First-principles data

Calculations on γ'-MoC in P63/mmc with AM05 yield a lattice constant a of 2.978 Å and a lattice constant c of 10.620 Å. Experimentally, it has a = 2.932, c = 10.97 Å (γ', TiAs type, 298 K).
Calculations on BaY2ZnO5 in Pnma, no. 62 with HSE06 yield a volume of 14 Å³ per atom. Measurements on BaY2ZnO5 (Pnma) find a volume of 13.81 Å³/atom (diffraction).
Calculations on scheelite SrWO4 in I41/a with revPBE yield a highest phonon at Γ with LO-TO splitting of 893 cm⁻¹.
With HSE06+D3, we obtain for hexagonal Mn5Si3 in P63/mcm a volume of 13 Å³ per atom. As measured, Mn5Si3 (P63/mcm) has a volume of 12.38 Å³/atom (diffraction).
With PET-MAD (a learned potential that was trained on r2SCAN), at its own relaxed structure and not DFT's, we obtain for D022 tantalum trialuminide a formation energy of -0.4 eV per atom. Experimentally, it has a formation enthalpy of -26.1 kcal/mol (298 K).
With revPBE, we obtain for LaNi in Cmcm, no. 63 a volume of 24 Å³ per atom.
Calculations on Mn3B4 in Immm, no. 71 with PBE+D3 yield a spin moment of Mn of 1.58 μB. As measured, it has an ordered moment of 0.44 μB (orthorhombic, for Mn, 4.2 K, Mn II site).
Calculations on hexagonal lutetium manganite in P63cm, no. 185 with HSE06+D3 yield a spin moment of Mn of 3.22 μB. Measurements on it find an ordered moment of 3.7 μB (hexagonal YMnO3 type, for Mn, neutron diffraction).
With r2SCANh, we obtain for BaSm2ZnO5 in Pnma a volume of 15 Å³ per atom. As measured, BaSm2ZnO5 (Pnma) has a volume of 14.66 Å³/atom (diffraction).
With r2SCAN+U, we obtain for DyFeO3 in Pnma a lattice constant a of 5.599 Å, a lattice constant b of 7.617 Å and a lattice constant c of 5.272 Å. In the lab, DyFeO3 (Pnma) shows a = 5.304, b = 5.598, c = 7.624 Å (orthorhombic perovskite, powder, 300 K, Pbnm setting, x-ray diffraction, on the paper's own axes).
Calculations on MgO in Fm-3m with PBE0 (remark: of the electrons alone, at long wavelengths) yield a refractive index of 1.72 and a birefringence of 0.000. When it is measured, the refractive index is 1.735 (periclase, at 589 nm).
Calculations on Ba4Ga4SnSe12 in P-421c, no. 114 (geometry optimized at the r²SCAN+rVV10 level) with an optimally tuned hybrid with spin-orbit coupling yield a computed least direct gap of 2.96 eV. Experiment gives it a band gap of 2.16 eV (tetragonal).
With rVV10, we obtain for KIn(TeO3)2 in Pnma a volume of 16 Å³ per atom. Experimentally, it has a volume of 16.01 Å³/atom (298 K, diffraction).
With r2SCAN, we obtain for SrGeO3 in Pm-3m (on the r2SCAN+rVV10 structure) an electronic permittivity of 4.24.
Calculations on Pr2Te4O11 in C2/c, no. 15 (r2SCAN-optimized structure) with HSE06 (remark: 4f levels left out) yield a computed band gap of 4.6 eV.
With HSEsol, we obtain for cubic chromium nitride a highest phonon at Γ with LO-TO splitting of 708 cm⁻¹ and a LO phonon at Γ of 708 cm⁻¹.